DFT results

compound & space group & system & method & average volume per atom [Å^3/atom] & experimental value \\
\hline
KNa2POS3 & Cm & +4.5% biaxial strain in the (001) plane & GGA-PBEsol & 21.7 & - \\
BaCuSn2Ge & I4mm & - & r²SCAN & 24.8 & - \\
CsHS & P21/m & -0.5% biaxial strain in the (010) plane & r²SCAN & 31.0 & - \\
Be2PN3 & Cmc2_1 & at 10 GPa & GGA-PBEsol & 7.5 & - \\
ordered Mg0.6Cd0.4O & I4/mmm & - & r²SCAN & 11.1 & - \\
Ca2SF2 & I4/mmm & - & SevenNet-l3i5+D3(BJ) (machine-learned potential) & 16.4 & - \\
Sc2PbTiO6 & R3 & - & HSE & 12.4 & - \\
double perovskite Ba2ScNbO6 & - & - & GGA-PBEsol & 13.7 & - \\
Ga3AlP2Sb2 & R3m & - & DFT-LDA & 23.8 & - \\
Cs2CaI4 & I4/mmm & - & DFT-LDA & 46.6 & - \\
SrPbBr4 & P2/m & - & rVV10 & 35.9 & - \\
NaLuPo2 & R-3m & +2.4% uniaxial strain along [11-20] & PET-MAD-S 1.6 (machine-learned potential) & 32.7 & - \\
cristobalite-type aluminum phosphate & I-4 & -2% biaxial strain in the (001) plane & MS-PBEl & 15.7 & unstrained AlPO4 (P3121): volume = 12.89 Å³/atom (diffraction) \\
ordered Mg0.25Zn0.75O & P-43m & -3% uniaxial strain along [001] & WC & 11.9 & - \\
FeSi-type ruthenium monosilicide & - & -2% biaxial strain in the (111) plane & GAM & 12.1 & - \\
Ba7CaO8 & P-6m2 & - & PET-OMat-S+D3(BJ) (machine-learned potential) & 20.0 & - \\